1. SnMoS4 in No. 74, at 1.5 GPa: PBEsol unit-cell parameter a 6.509 angstrom, lattice constant b 7.388 angstrom, c lattice constant 10.45 angstrom, volumetric mass density 4.533 g/cm^3, mean nearest-neighbor separation 2.422 angstrom, smallest first-neighbour distance of molybdenum 2.374 angstrom
2. beta-stannous sulfide in No. 63: rev-vdW-DF2 unit-cell parameter a 4.086 angstrom, lattice constant b 11.51 angstrom, c lattice constant 4.101 angstrom, volumetric mass density 5.191 g/cm^3, mean nearest-neighbor separation 2.604 angstrom, smallest first-neighbour distance of sulfur 2.604 angstrom; vs measured: SnS (herzenbergite, Pnma): density = 5.2 g/cm³ (from X-ray cell)
3. InGa3Al2N6 in No. 8, -2% biaxial strain in the (001) plane: PBE unit-cell parameter a 11.73 angstrom, lattice constant b 3.174 angstrom, c lattice constant 7.817 angstrom, volumetric mass density 5.450 g/cm^3, mean nearest-neighbor separation 1.928 angstrom, smallest first-neighbour distance of gallium 1.918 angstrom
4. TiWSi4 in No. 38: PBE unit-cell parameter a 3.895 angstrom, lattice constant b 3.382 angstrom, c lattice constant 12.91 angstrom, volumetric mass density 6.719 g/cm^3, mean nearest-neighbor separation 2.570 angstrom
5. Ta3V in No. 10, +1.6% biaxial strain in the (001) plane: PBEsol unit-cell parameter a 2.848 angstrom, lattice constant b 4.592 angstrom, c lattice constant 5.234 angstrom, volumetric mass density 14.65 g/cm^3, mean nearest-neighbor separation 2.730 angstrom, smallest first-neighbour distance of tantalum 2.718 angstrom
6. SnGeSi2O8 in P3, at 6 GPa: r2SCAN unit-cell parameter a 4.930 angstrom, c lattice constant 9.147 angstrom, volumetric mass density 3.239 g/cm^3, mean nearest-neighbor separation 1.662 angstrom, smallest first-neighbour distance of tin 1.885 angstrom, maximum first-shell Sn–neighbour separation r_max 1.926 angstrom
7. AgPb3 in No. 139: PBEsol unit-cell parameter a 4.724 angstrom, c lattice constant 9.532 angstrom, volumetric mass density 11.39 g/cm^3, mean nearest-neighbor separation 3.341 angstrom, smallest first-neighbour distance of silver 3.341 angstrom, maximum first-shell Ag–neighbour separation r_max 3.355 angstrom
8. W2MoS9 in No. 65, at 0.5 GPa: r2SCAN unit-cell parameter a 9.046 angstrom, lattice constant b 15.66 angstrom, c lattice constant 4.650 angstrom, volumetric mass density 3.793 g/cm^3, mean nearest-neighbor separation 2.328 angstrom, smallest first-neighbour distance of molybdenum 2.325 angstrom
9. Ca2TaSnO6 in P4/mmm, at 5 GPa: LDA unit-cell parameter a 5.588 angstrom, c lattice constant 3.941 angstrom, volumetric mass density 6.420 g/cm^3, mean nearest-neighbor separation 2.134 angstrom, smallest first-neighbour distance of tantalum 1.970 angstrom, maximum first-shell Ta–neighbour separation r_max 1.970 angstrom
10. TiSiO4 in Cmmm, -2.25% uniaxial strain along [100]: PBE unit-cell parameter a 6.154 angstrom, lattice constant b 6.349 angstrom, c lattice constant 2.833 angstrom, volumetric mass density 4.198 g/cm^3, mean nearest-neighbor separation 1.822 angstrom, smallest first-neighbour distance of titanium 1.919 angstrom
11. Ruddlesden–Popper Li2SrNb2O7 in No. 139: PBEsol unit-cell parameter a 3.947 angstrom, c lattice constant 17.99 angstrom, volumetric mass density 4.731 g/cm^3, mean nearest-neighbor separation 2.026 angstrom; vs measured: a = 3.958, c = 18.011 Å (diffraction)
12. Rb5Sr2Bi3 in No. 139: r2SCAN unit-cell parameter a 5.925 angstrom, c lattice constant 27.15 angstrom, volumetric mass density 4.284 g/cm^3, mean nearest-neighbor separation 3.700 angstrom
13. Ga4Se3S in No. 156, -3.6% biaxial strain in the (0001) plane: PBE+D3(BJ) unit-cell parameter a 3.595 angstrom, c lattice constant 16.05 angstrom, volumetric mass density 5.064 g/cm^3, mean nearest-neighbor separation 2.407 angstrom, smallest first-neighbour distance of gallium 2.344 angstrom, maximum first-shell Ga–neighbour separation r_max 2.440 angstrom
14. beta-lithium aluminide in No. 227: PBEsol unit-cell parameter a 6.321 angstrom, volumetric mass density 1.785 g/cm^3, mean nearest-neighbor separation 2.737 angstrom; vs measured: a = 6.37 Å (δ, cubic), density = 1.725 g/cm³ (δ, cubic)
15. TiSi2C3 in No. 156, -1.5% biaxial strain in the (0001) plane: PBEsol unit-cell parameter a 3.101 angstrom, c lattice constant 15.75 angstrom, volumetric mass density 3.548 g/cm^3, mean nearest-neighbor separation 1.898 angstrom, smallest first-neighbour distance of carbon 1.864 angstrom, maximum first-shell C–neighbour separation r_max 2.072 angstrom
16. LuAuGe in P63mc, +0.5% uniaxial strain along [0001]: PBE unit-cell parameter a 4.443 angstrom, c lattice constant 7.206 angstrom, volumetric mass density 11.98 g/cm^3, mean nearest-neighbor separation 2.751 angstrom, smallest first-neighbour distance of lutetium 2.947 angstrom, maximum first-shell Lu–neighbour separation r_max 3.603 angstrom; vs measured: unstrained LuAuGe (P63mc): a = 4.377, c = 7.117 Å (single crystal, 295 K, single-crystal X-ray diffraction)
17. Ba2ScNbO6 in No. 123, +0.5% uniaxial strain along [110]: r2SCAN unit-cell parameter a 4.124 angstrom, c lattice constant 8.295 angstrom, volumetric mass density 5.986 g/cm^3, mean nearest-neighbor separation 2.175 angstrom, smallest first-neighbour distance of niobium 1.937 angstrom, maximum first-shell Nb–neighbour separation r_max 2.062 angstrom
18. SnGeO2 in No. 8: rev-vdW-DF2 unit-cell parameter a 4.949 angstrom, lattice constant b 4.592 angstrom, c lattice constant 11.67 angstrom, volumetric mass density 5.598 g/cm^3, mean nearest-neighbor separation 2.054 angstrom, interaxial angle β in the conventional cell 91.50 degrees
19. GaAlN2 in Cm, +1.2% biaxial strain in the (001) plane: PBE unit-cell parameter a 11.79 angstrom, lattice constant b 3.211 angstrom, c lattice constant 7.467 angstrom, volumetric mass density 4.554 g/cm^3, mean nearest-neighbor separation 1.930 angstrom, smallest first-neighbour distance of nitrogen 1.906 angstrom
20. 1T-chromium disulfide, -0.8% biaxial strain in the (0001) plane: rev-vdW-DF2 unit-cell parameter a 3.283 angstrom, c lattice constant 5.337 angstrom, volumetric mass density 3.870 g/cm^3, mean nearest-neighbor separation 2.334 angstrom, smallest first-neighbour distance of sulfur 2.334 angstrom, maximum first-shell S–neighbour separation r_max 2.334 angstrom
21. LaYAl2O6 in No. 121, +0.5% uniaxial strain along [001]: PBEsol unit-cell parameter a 5.249 angstrom, c lattice constant 7.576 angstrom, volumetric mass density 6.010 g/cm^3, mean nearest-neighbor separation 1.997 angstrom, smallest first-neighbour distance of oxygen 1.894 angstrom, maximum first-shell O–neighbour separation r_max 1.896 angstrom
22. HfW2TiO8 in Cmm2, +0.75% biaxial strain in the (001) plane: PBE unit-cell parameter a 6.910 angstrom, lattice constant b 6.930 angstrom, c lattice constant 5.884 angstrom, volumetric mass density 8.510 g/cm^3, mean nearest-neighbor separation 1.995 angstrom, smallest first-neighbour distance of titanium 2.001 angstrom
23. Pd3P2S8 in P-3m1, -3% uniaxial strain along [1-100]: PBE+D3(BJ) unit-cell parameter a 6.659 angstrom, c lattice constant 7.309 angstrom, volumetric mass density 3.696 g/cm^3, mean nearest-neighbor separation 2.111 angstrom, smallest first-neighbour distance of phosphorus 1.915 angstrom, maximum first-shell P–neighbour separation r_max 2.125 angstrom; vs measured: unstrained Pd3P2S8 (trigonal, P-3m1): a = 6.836, c = 7.239 Å (single crystal)
24. sodium manganese(III) oxide in No. 2: PBE unit-cell parameter a 2.859 angstrom, lattice constant b 3.256 angstrom, c lattice constant 5.578 angstrom, volumetric mass density 4.058 g/cm^3, mean nearest-neighbor separation 2.034 angstrom; vs measured: NaMnO2 (β, Pmmn): density = 4.2 g/cm³
25. Na2CuCl3 in P-3m1: PBEsol unit-cell parameter a 3.814 angstrom, c lattice constant 9.269 angstrom, volumetric mass density 3.070 g/cm^3, mean nearest-neighbor separation 2.657 angstrom, smallest first-neighbour distance of copper 2.554 angstrom, maximum first-shell Cu–neighbour separation r_max 2.554 angstrom
26. Li4Mg2SiSn in No. 35: PBEsol unit-cell parameter a 9.190 angstrom, lattice constant b 9.191 angstrom, c lattice constant 6.556 angstrom, volumetric mass density 2.677 g/cm^3, mean nearest-neighbor separation 2.709 angstrom, smallest first-neighbour distance of silicon 2.761 angstrom
27. Li2BiNbO6 in No. 38, -1.5% uniaxial strain along [010]: PBE unit-cell parameter a 5.896 angstrom, lattice constant b 6.675 angstrom, c lattice constant 7.769 angstrom, volumetric mass density 4.473 g/cm^3, mean nearest-neighbor separation 1.945 angstrom, smallest first-neighbour distance of niobium 1.783 angstrom
28. PbFCl-type BaFBr, -2.4% uniaxial strain along [110]: PBEsol unit-cell parameter a 4.404 angstrom, c lattice constant 7.495 angstrom, volumetric mass density 5.399 g/cm^3, mean nearest-neighbor separation 2.857 angstrom, smallest first-neighbour distance of fluorine 2.634 angstrom, maximum first-shell F–neighbour separation r_max 2.634 angstrom; vs measured: unstrained BaFBr (tetragonal, P4/nmm): density = 4.96 g/cm³; unstrained BaFBr (PbFCl type, P4/nmm): a = 4.503, c = 7.435 Å
29. MnFe3Ni4 in P2/m, -1.5% biaxial strain in the (001) plane: PBEsol unit-cell parameter a 4.252 angstrom, lattice constant b 2.425 angstrom, c lattice constant 8.243 angstrom, volumetric mass density 9.039 g/cm^3, mean nearest-neighbor separation 2.425 angstrom, smallest first-neighbour distance of manganese 2.425 angstrom
30. Ga3AlP4 in Amm2, +1% biaxial strain in the (001) plane: PBE unit-cell parameter a 3.934 angstrom, lattice constant b 7.865 angstrom, c lattice constant 10.91 angstrom, volumetric mass density 3.541 g/cm^3, mean nearest-neighbor separation 2.392 angstrom, smallest first-neighbour distance of aluminum 2.388 angstrom
31. ThGeTe in No. 139: PBEsol unit-cell parameter a 4.171 angstrom, c lattice constant 18.11 angstrom, volumetric mass density 9.115 g/cm^3, mean nearest-neighbor separation 3.064 angstrom; vs measured: ThGeTe (tetragonal): density = 8.97 g/cm³ (powder, X-ray density)
32. Hf4AuCu in No. 12, -3% biaxial strain in the (001) plane: PBE unit-cell parameter a 11.52 angstrom, lattice constant b 3.122 angstrom, c lattice constant 6.624 angstrom, volumetric mass density 14.11 g/cm^3, mean nearest-neighbor separation 2.852 angstrom, smallest first-neighbour distance of copper 2.814 angstrom